With PET-OMat-S (machine-learned potential), we obtain for PdCo2B (No. 63) an isotropic shear modulus μ (Hill approximation) of 64.75 GPa, a Young's modulus (Voigt–Reuss–Hill average) of 175.6 GPa, a ν (Hill average) of 0.356, a longitudinal acoustic velocity (polycrystalline average) of 5.589 km s⁻¹, a polycrystalline transverse sound velocity of 2.645 km s⁻¹ and a θD^el of 404.1 K.
Calculations on HfZrMn3Ge4 (No. 42) with DFT (PBEsol) yield a unit-cell edge length a of 5.077 Å, a length of lattice vector b of 8.814 Å, a unit cell dimension c of 11.99 Å, a ρ of 8.979 g/cm3 and an average nearest-neighbour interatomic distance of 2.522 Å.
With HISS, we obtain for LaNd2SnO (No. 123) (+1% (001) biaxial strain) a calculated electronic band gap of 0.00 eV.
Calculations on InSbTe3 (No. 36) with PBEsol0 yield a calculated electronic band gap of 0.93 eV.
Calculations on NaLa2TaO6 (P21/c) (-0.5% biaxial strain in the (001) plane) with HSE06 hybrid DFT yield a unit-cell edge length a of 5.653 Å, a length of lattice vector b of 5.942 Å, a unit cell dimension c of 9.935 Å, a ρ of 6.927 g/cm3, an average nearest-neighbour interatomic distance of 2.092 Å and a shortest O nearest-neighbour distance of 1.975 Å.
With DFT (PBEsol), we obtain for CrCu4 (I4/m) (on the lattice of CrIr4) a calculated electronic band gap of 0.00 eV.
With HSE06 hybrid DFT, we obtain for rock-salt MgSe (Fm-3m) (at 2 GPa) a calculated electronic band gap of 2.71 eV. In experiments on MgSe (zincblende, F-43m) at ambient pressure, the band gap is 4.0 eV.
With SevenNet-0 (machine-learned potential), we obtain for magnesium titanate (No. 99) a lowest Γ-point phonon frequency excluding acoustic modes (imaginary reported as negative) of 50.96 1/cm.
With MACE-MPA-0 (machine-learned potential), we obtain for Mn5Ga6 (No. 71) a K0 of 86 GPa.
Calculations on MnCo5Ga2 (No. 139) with DFT (PBEsol) yield a net magnetization of 1.11 Bohr magnetons per atom.
Calculations on Ba2In2O5 (Ima2) with r2SCAN meta-GGA yield an atomic volume of 17.1 Å³ per atom. When Ba2In2O5 (Ima2) is measured, the volume is 16.97 Å³/atom (diffraction).
Calculations on TaPd4Au3 (No. 139) with MS1 (remark: doubtful: it includes the strain energy of another functional's geometry) yield an enthalpy of formation of -0.30 eV/atom.
With r2SCAN meta-GGA, we obtain for Li6PO5I (No. 216) ((001) biaxial strain, ε∥ = +3%, ε⊥ = 0) an electron effective mass m* of 0.53 m₀.
With r2SCANh, we obtain for C6H2F4O2 (P21/c) (at 1.5 GPa) a calculated electronic band gap of 4.07 eV.
Calculations on Al2STe2 (No. 12) with r2SCAN+D3(BJ) yield a ρ of 3.761 g/cm3, an average nearest-neighbour interatomic distance of 2.371 Å, a unit-cell edge length a of 15.20 Å, a length of lattice vector b of 4.053 Å, a unit cell dimension c of 11.17 Å and an angle β between the conventional lattice vectors a and c of 118.9 degrees.
With DFT (PBEsol), we obtain for NbMoNi2Co4 (No. 65) an atomic volume of 11.5 Å³ per atom.
With DFT-LDA, we obtain for CaPdCuGa2 (No. 119) an electronic density of states near the Fermi level (within about 0.2 eV) of 0.451 states/eV per atom.
Calculations on AgIrCu2Al2 (No. 42) with optB88-vdW yield a calculated electronic band gap of 0.00 eV.
Calculations on MoIr (No. 62) (uniaxial strain ∥ [001]: -1%) with r2SCAN meta-GGA yield a unit-cell edge length a of 9.643 Å, a length of lattice vector b of 4.439 Å, a unit cell dimension c of 5.512 Å, a ρ of 16.22 g/cm3, an average nearest-neighbour interatomic distance of 2.716 Å and a shortest Ir nearest-neighbour distance of 2.709 Å.
With r2SCAN+D3(BJ), we obtain for η-AuSn4 (No. 68) an electronic density of states near the Fermi level (within about 0.2 eV) of 0.404 states/eV per atom.
Calculations on Mn3Hg3S4Te2 (No. 156) (constrained to the Zn3Hg3S4Te2 lattice) with PBEsol+DMFT yield a maximum PM-phase persistent d-shell moment of 4.543 Bohr magnetons and a largest instantaneous d-electron local moment of 4.584 Bohr magnetons.
Calculations on Ti3Ru2Ga3 (No. 189) with DFT (PBEsol) yield an enthalpy of formation of -0.49 eV/atom.
With HSE06 hybrid DFT, we obtain for KAg3HgC6N6 (No. 149) a ρ of 3.218 g/cm3, an average nearest-neighbour interatomic distance of 1.496 Å, a unit-cell edge length a of 7.172 Å, a unit cell dimension c of 8.334 Å and an average distance from the Hg site to its 6 nearest neighbors of 2.395 Å.
With SevenNet-0 (machine-learned potential), we obtain for Y2TaNbO8 (P2) an atomic volume of 12.7 Å³ per atom.